Simulation summary

Within MACE-MPA-0 (machine-learned potential), Ti substituting for Hf in HfN (Fm-3m) (1 in 16) is found to have a substitution energy of 0.07 eV.

InAlSe3 (R3c) was studied in PBEsol (remark: without LO-TO splitting), where its maximum zone-center phonon frequency (no LO-TO splitting) equals 289 1/cm.

Ga3PSb2 (No. 44) was studied in r²SCAN, where its a equals 4.177 Å, its b equals 12.52 Å, its cell parameter along the c axis equals 5.892 Å, its D_calc equals 5.215 g/cc, its nearest-neighbor distance averaged over all atoms equals 2.464 Å and its shortest nearest-neighbor distance equals 2.364 Å.

As measured, CoFe (Pm-3m) has a volume of 11.66 Å³/atom (diffraction). CoFe (R-3m) was studied in PET-OMat-S (machine-learned potential), where its mean atomic volume equals 11.5 A^3/atom.

A (11-20) slab of SrCaF4 (No. 166) (7.9 Å film) was studied in PBEsol, where its conduction band minimum below the vacuum level equals 0.98 eV.

Within PET-OMat-S+D3(BJ) (machine-learned potential), Ga5SbP3As (No. 1) is found to have a polycrystalline P-wave velocity of 5.173 km/s, a transverse wave speed cT in a polycrystalline solid of 3.011 km/s and an elastic Debye temperature θD of 353.9 K.

A (010) slab of TiMoSi2 (No. 187) (5.8 Å film) was studied in LDA, where its D(E) averaged from about 0.2 eV below to about 0.2 eV above EF equals 1.008 states/eV per atom.

Within PET-OMAD-S+D3(BJ) (machine-learned potential), Cs6BiSb (No. 123) is found to have an E_mix (ref. Cs3Sb and Cs3Bi, both Fm-3m) of -1.572 meV per atom.